DFT results

r2SCAN+D3(BJ) gives InB5N6 (space group P-62m, No. 189) a calculated density of 3.516 g/cm³, a nearest-neighbor distance averaged over all atoms of 1.514 angstrom, an a-axis length of 4.638 angstrom, a lattice constant c of 6.413 angstrom and an average In-site bond length (3 nearest neighbors) of 1.934 angstrom.
DFT (r2SCAN) gives CSi3 (space group C2, No. 5) an average DOS within approximately ±0.2 eV of the Fermi level of 0.239 states/eV per atom.
DFT (r2SCAN) gives TlCoZrF7 (space group Cmcm, No. 63) a highest spin magnetic moment among all atomic sites of 2.770 μB.
DFT-PBE gives Pt4SSe4Te3 (space group P3m1) (-0.75% biaxial strain in the (0001) plane) (remark: doubtful: the average over energy may be far from the value at the Fermi level itself, and can even change the other way) an average DOS within approximately ±0.4 eV of the Fermi level of 0.324 states/eV per atom.
DFT-PBEsol predicts that manganese telluride (MnTe) (space group Fm-3m, No. 225) (remark: not the ground state) has an average DOS within approximately ±0.2 eV of the Fermi level of 0.729 states/eV per atom, a ⟨v_F⟩ of 5.218 10⁵ m/s, a spin polarization P close to the Fermi level of -36.70 %, a G_VRH of 32.75 GPa, a VRH-averaged elastic modulus E of 81.38 GPa and an elastic constant C11 of 130.9 GPa. In experiments on MnTe (F-43m), the Young's modulus is 34 GPa (film, nanoindentation on the).
DFT-PBEsol predicts that Ir2Si (space group P63/mmc, No. 194) (external pressure of 20 GPa) has a lowest optical phonon frequency at Γ (imaginary shown as negative) of -100.5 cm-1.
DFT-PBE predicts that Ti2VSnSe8 (space group P-3m1, No. 164) has an average DOS within approximately ±0.4 eV of the Fermi level of 0.411 states/eV per atom, a spin polarization P close to the Fermi level of 35.10 % and a highest spin magnetic moment among all atomic sites of 1.633 μB.
hybrid DFT (HSE06) gives sodium niobate (NaNbO3) (space group R3m, No. 160) a theoretical smallest direct gap of 4.758 eV. In the lab, NaNbO3 (Pbcm) shows a smallest direct gap of 4.45 eV (295 K, spectroscopic ellipsometry).
DFT (r2SCAN) gives Fe3Si (space group Fm-3m) (remark: doubtful; without LO-TO splitting) a highest phonon wavenumber at q = 0 (without LO–TO splitting) of 347 cm-1.
r2SCAN+D3(BJ) predicts that ordered Na0.5Li0.5C (space group Imm2, No. 44) ((010)-plane biaxial strain: +3%) has an effective mass of electrons of 0.74 m_e.
DFT (LDA) predicts that hcp niobium has an average DOS within approximately ±0.2 eV of the Fermi level of 1.317 states/eV per atom and a ⟨v_F⟩ of 5.018 10⁵ m/s.
AM05 predicts that molybdenum monocarbide (MoC) (space group Fm-3m, No. 225) (cell parameters taken from VC) (remark: doubtful) has a ⟨v_F⟩ of 7.271 10⁵ m/s.
CHGNet 0.3.0 (machine-learned potential) predicts that ordered Si0.25Ge0.75O2 (space group C2, No. 5) (uniaxial strain ∥ [100]: +1%) has an E_strain of 0.163 meV per atom and an axial stress under uniaxial loading (tensile positive) of 0.372 GPa.
DFT (LDA) predicts that GeSi2N4 (space group R3m, No. 160) has a mean atomic volume of 9 Å³/atom.
DFT-PBEsol predicts that ordered W0.5Mo0.5O3 (space group P4mm, No. 99) ((001)-plane biaxial strain: -1%) (remark: doubtful) has a shortest Mo–neighbor distance in the first coordination shell of 1.697 angstrom.
SevenNet-l3i5 (machine-learned potential) gives C54 TiSi2 (space group Fddd) a mean atomic volume of 14 Å³/atom. Experimentally, it has a volume of 14.14 Å³/atom (diffraction).